Simulation summary

| crystal | space group | functional | atomic volume [Å^3/atom] | lab value |
|---|---|---|---|---|
| Zn2Be3Te5 | Cmc2_1 | r2SCAN meta-GGA | 25.0 | - |
| K2Cu3Si4O8Te2 | P-3m1 | r2SCAN meta-GGA | 19.6 | - |
| Pb4HfTi3O12 | I4mm | r2SCAN meta-GGA | 13.3 | - |
| Cd3Sn2TeI6Br2 | P-3m1 | r2SCAN+rVV10 | 34.7 | - |
| Ba2Bi | I4/mmm | GGA-PBEsol | 42.9 | - |
| Ta2SiTe4 | P-1 | r2SCAN+rVV10 | 25.8 | - |
| MgCd3Sb8Si2Br16 | P3m1 | rev-vdW-DF2 | 33.1 | - |
| silicon(IV) oxide (SiO2) | I4_1/amd | r2SCAN meta-GGA | 8.5 | SiO2 (P3221): volume 12.58 Å³/atom (298 K, diffraction) |
| titanium(IV) oxide (TiO2) | Pmmn | r2SCAN+rVV10 | 11.0 | TiO2 (P42/mnm): volume 10.38 Å³/atom (diffraction) |
| Cr4C3N | P-6m2 | r2SCAN meta-GGA | 8.1 | - |
| Ti7Ta2O7N2 | Amm2 | r2SCAN meta-GGA | 10.5 | - |
| Pb3NdAlTi3O12 | Cm | r2SCAN meta-GGA | 12.8 | - |
| CsLaIrSi4 | Cmcm | r2SCAN meta-GGA | 23.2 | - |
| CsNi30Sn6Te12 | Cmmm | r2SCAN+rVV10 | 20.4 | - |
| AgSbSe | Pnma | r2SCAN+rVV10 | 28.9 | - |
| rubidium auride (RbAu) | Cmcm | HSE06+D3 | 33.7 | RbAu (Pm-3m): volume 34.64 Å³/atom (diffraction) |